First-principles data

Q: What does r2SCANh give for β-quartz GeO₂ (external pressure of 6 GPa)?
A: The calculated band gap is 4.98 eV.
Experimentally, GeO2 (amorphous) at ambient pressure has an optical gap of 5.6 eV (absorption edge, fused glass).

Task: estimate the PET-OMAD-S (machine-learned potential) result for RuC₂ (space group Pmmn, orthorhombic).
Answer: bulk modulus 271 GPa

Q: What does vdW-DF-cx give for ZrS₂ (space group Fm3̄m, cubic) (remark: doubtful)?
A: The density of states within about 0.2 eV of the Fermi level is 0.184 states/eV per atom.

Task: estimate the r2SCAN result for WC-type NbN (space group P6̄m2, hexagonal) (biaxially strained by -0.5% in the (0001) plane).
Answer: lowest optical phonon at the zone centre (negative if imaginary) 525.6 cm⁻¹

Task: estimate the PBEsol result for SnGaScMgN₄ (space group Pm, monoclinic).
Answer: calculated smallest direct gap 1.226 eV

Q: What does PET-OMat-S (machine-learned potential) give for CoMgO₂ (space group P4/mmm, tetragonal)?
A: The shear modulus (Hill average) is 38.86 GPa, the Young's modulus (Hill average) is 103.5 GPa, the elastic constant C11 is 220.4 GPa, the elastic constant C12 is 118.9 GPa, the elastic constant C13 is 4.57 GPa and the elastic constant C33 is 238.3 GPa.

Q: What does r2SCAN+rVV10 give for hexagonal GeSb2Te4 (space group R-3m) (remark: doubtful: it includes the strain energy of another functional's geometry)?
A: The energy of formation is 0.03 eV/atom.
When it is measured, the formation enthalpy is -79.14 kJ/mol (layered tetradymite-like, 298 K, silver-saturated, extrapolated from 455-505 K, EMF of galvanic cells).

Q: What does GFN1-xTB (tight binding) give for AlGa₃In₂P₆ (space group P3m1, trigonal)?
A: The bulk modulus is 71 GPa.

Q: What does BLYP give for ZrHf₃O₈ (space group Amm2, orthorhombic) (uniaxially strained by +1% along [001])?
A: The energy relative to the unstrained cell is 0.762 meV/atom and the uniaxial stress, positive in tension is 2.057 GPa.

Q: What does PBEsol give for AlCu₃ (space group Pmmn, orthorhombic)?
A: The energy of formation is -0.21 eV/atom.
Experiment gives AlCu3 (phase not stated) a formation enthalpy of -16.8 kcal/mol (298 K).

Q: What does PBEsol give for Be₃CdF₈ (space group C2/m, monoclinic)?
A: The density is 4.404 g/cm³, the mean distance to the nearest neighbour is 1.719 Å, the lattice constant a is 8.370 Å, the lattice constant b is 5.988 Å, the lattice constant c is 4.396 Å and the β of the conventional cell is 94.20 °.

Q: What does PBE give for MoCrN₂ (space group P3m1, trigonal) (uniaxially strained by -3% along [11̄00])?
A: The mean transverse strain is 0.696 %.

Task: estimate the PBE result for Sn₅SSeTe₃ (space group I4mm, tetragonal).
Answer: energy of formation -0.31 eV/atom

Task: estimate the SevenNet-l3i5 (machine-learned potential) result for MnS2 (space group Pnnm) (+1.5% uniaxial strain along [100], other dimensions held).
Answer: energy relative to the unstrained cell 2.132 meV/atom and uniaxial stress, positive in tension 3.154 GPa

Q: What does PBE+D3(BJ) give for gamma-HAlO₂ (space group Cmc2₁, orthorhombic) (biaxially strained by +1.6% in the (010) plane)?
A: The energy relative to the unstrained cell is 4.361 meV/atom and the mean in-plane stress, positive in tension is 5.790 GPa.

Task: estimate the PBEsol result for SnPtTi (space group F4̄3m, cubic) (lattice parameters set to TiPtGe values).
Answer: calculated smallest direct gap 1.792 eV

Q: What does r2SCAN give for chalcopyrite ZnSiP2 (space group I-42d)?
A: The bulk modulus is 94 GPa.
When it is measured, the bulk modulus is 97.5 GPa (powder).

Task: estimate the PBEsol+D3 result for Ga₄SeS₃ (space group P3m1, trigonal) (biaxially strained by +1% in the (0001) plane).
Answer: hole mass (harmonic mean over directions) 0.294 m_e, energy relative to the unstrained cell 1.544 meV/atom and mean in-plane stress, positive in tension 1.287 GPa

Q: What does PET-MAD-S 1.6 (machine-learned potential) give for In2Pb (space group Fm-3m)?
A: The lowest optical phonon at the zone centre (negative if imaginary) is 71.70 cm⁻¹.

Task: estimate the r2SCAN result for 2H-NbLiS₂ (uniaxially strained by -2.4% along [112̄0]).
Answer: calculated smallest direct gap 1.723 eV

Task: estimate the r2SCAN result for a freestanding sheet of GaSe (uniaxial ε = -1% along the shortest lattice translation).
Answer: electron affinity 3.50 eV

Q: What does PBE give for Nb4C3N (space group Pm-3m) (remark: doubtful)?
A: The density of states within about 0.2 eV of the Fermi level is 0.368 states/eV per atom.

Task: estimate the PBE result for a freestanding sheet of BiAsSTe₂.
Answer: mean in-plane Young's modulus of the sheet 61.60 N/m

Task: estimate the PBE result for AgNbZrLi (space group Pmm2, orthorhombic).
Answer: density of states within about 0.2 eV of the Fermi level 0.954 states/eV per atom

Q: What does PBEsol give for NbTaO₅ (space group P2/m, monoclinic) (biaxially strained by -1.5% in the (100) plane) (remark: doubtful)?
A: The hole mass (harmonic mean over directions) is 4.667 m_e.

Task: estimate the PBE+D3 result for Cs₂SeBr₆ (space group Fm3̄m, cubic) (uniaxially strained by +1.2% along [111]).
Answer: energy relative to the unstrained cell 0.333 meV/atom and uniaxial stress, positive in tension 0.240 GPa

Q: What does GLLB-SC give for ZnHgS₂ (space group P6₃mc, hexagonal)?
A: The mean electron mass is 0.11 m_e.

Task: estimate the PBEsol result for SnGe (space group Pmna, orthorhombic) (ε_biax = +1% in the (001) plane, all other strains zero).
Answer: calculated band gap 0.00 eV

Task: estimate the Tersoff (force field) result for 2H-Ge (ε_biax = +3.6% in the (0001) plane, all other strains zero).
Answer: energy relative to the unstrained cell 32.84 meV/atom and mean in-plane stress, positive in tension 5.952 GPa

Task: estimate the PBEsol result for willemite-II Si3N4 (space group I-43d) (at 6 GPa).
Answer: lattice constant a 6.410 Å, density 3.538 g/cm³, mean distance to the nearest neighbour 1.736 Å, shortest distance from N to its first shell of neighbours 1.736 Å, longest distance from N to its first shell of neighbours 1.736 Å and change in volume -2.186 %
Experimentally, Si3N4 (P63/m) at ambient pressure has a density of 3.2 g/cm³ (ceramic, hot-pressed, >95% Si3N4).

Q: What does HSE06@PBE give for cadmium thiogallate (Ga₂CdS₄)?
A: The calculated band gap is 3.05 eV.
Measurements on it find a band gap of 3.44 eV (single crystal, photoelectric measurements).

Task: estimate the r2SCAN result for Sb₂GaP₂As (space group P3m1, trigonal).
Answer: calculated band gap 0.00 eV